DFT results

DFT-PBEsol predicts that Sr2CuO3 in Immm has a formation energy of -2.18 eV per atom.

PET-MAD-S 1.6 (machine-learned potential) gives Sc2Mg in P6_3/mmc a formation energy of 0.05 eV per atom.

SevenNet-l3i5 (machine-learned potential) predicts that PbHfS3 in Pnma (uniaxial [010] strain of -1%) has a strain-induced change in total energy of 0.583 meV/atom and a σ (uniaxial, tension positive) of -0.755 GPa.

PBE+U predicts that NiFe2MoO6 in R3 has an a-axis length of 5.253 angstrom and a unit-cell parameter c of 13.89 angstrom.

MACE-MPA-0 (machine-learned potential) gives ordered Mg0.5Zn0.5S0.5Se0.5 in P3m1 a lowest Γ-point phonon frequency excluding acoustic modes (imaginary reported as negative) of 62.32 cm-1.

DFT-PBE gives B2 AlRh a cell volume per atom of 13.5 Å^3/atom.

When Mn (I-43m) is measured, the volume is 12.21 Å³/atom (298 K, diffraction). SevenNet-l3i5 (machine-learned potential) predicts that Mn in P4_132 has a cell volume per atom of 10.9 Å^3/atom.

DFT-PBE gives ordered Hf0.25Zr0.25Ti0.5N in Pmmm a formation energy of -1.70 eV per atom.

DFT-PBE predicts that ordered TiGa0.5Al0.5 in Cmmm (uniaxial [010] strain of -0.75%) has an a-axis length of 5.644 angstrom, a cell length b of 8.001 angstrom, a unit-cell parameter c of 2.830 angstrom, a crystallographic density D_x of 5.000 g/cc, an average nearest-neighbor distance of 2.822 angstrom and a smallest first-neighbour distance of aluminum of 2.822 angstrom.

MACE-MPA-0 (machine-learned potential) gives Pb2TiTaO6 in P4/mmm (+1.6% strain along [110], no Poisson relaxation) a strain-induced change in total energy of 2.720 meV/atom and a σ (uniaxial, tension positive) of 4.059 GPa.

DFT-HSE06 gives a sheet of AlN (+0.8% biaxial strain in its plane) an electron affinity χ of 2.19 eV.

PBE+U predicts that NiSO3F in P2_1/c has a max. atomic spin moment m_s of 1.800 μ_B.

In the lab, unstrained VOCl (orthorhombic, Pmmn) shows an ordered moment of 1.48 μB (for V, 4 K). rev-vdW-DF2 predicts that VOCl in Pmmn (-2.4% biaxial strain in (001), no Poisson relaxation) has a DOS within ~0.2 eV of E_F of 0.828 states/eV per atom, a spin polarisation of the electronic states near the Fermi level of 100 %, a max. atomic spin moment m_s of 1.865 μ_B, a strain-induced change in total energy of 12.42 meV/atom and a mean biaxial stress (tension positive) of -4.972 GPa.

RPBE predicts that MnFePt in Fmm2 has a magnetic moment per atom of 0.00 μ_B/atom.

Experiment gives YS (Fm-3m) a volume of 20.65 Å³/atom (diffraction). PET-OMat-S (machine-learned potential) gives rock salt YS a cell volume per atom of 21.1 Å^3/atom.

MACE-MPA-0 (machine-learned potential) predicts that WGeSi in I4mm has a lowest Γ-point phonon frequency excluding acoustic modes (imaginary reported as negative) of 151.1 cm-1.